crystal & space group & system & functional & remark & result & lab value \\
\hline
Al$_5$GaInP$_7$ & R3m & +1% equibiaxial strain in (0001) & HSE & - & volume 21.5 Å³/atom & - \\
Ni3Ti-type Pt$_3$Ti & - & -1% equibiaxial strain in (0001) & r²SCAN & - & strain normal to the (0001) plane 0.804 % & - \\
Se$_2$SnZn & - & freestanding sheet, in-plane ε$_{xx}$ = ε$_{yy}$ = +2.4% & r²SCAN & doubtful & ionization potential 5.66 eV & - \\
phenanthrene (C$_{14}$H$_{10}$) & - & - & r2SCAN+D3(BJ) & doubtful: two programs disagree under rVV10 & lattice constant a 8.352 Å & a = 8.458, b = 6.164, c = 9.482 Å (synchrotron powder X-ray diffraction, on the paper's own axes) \\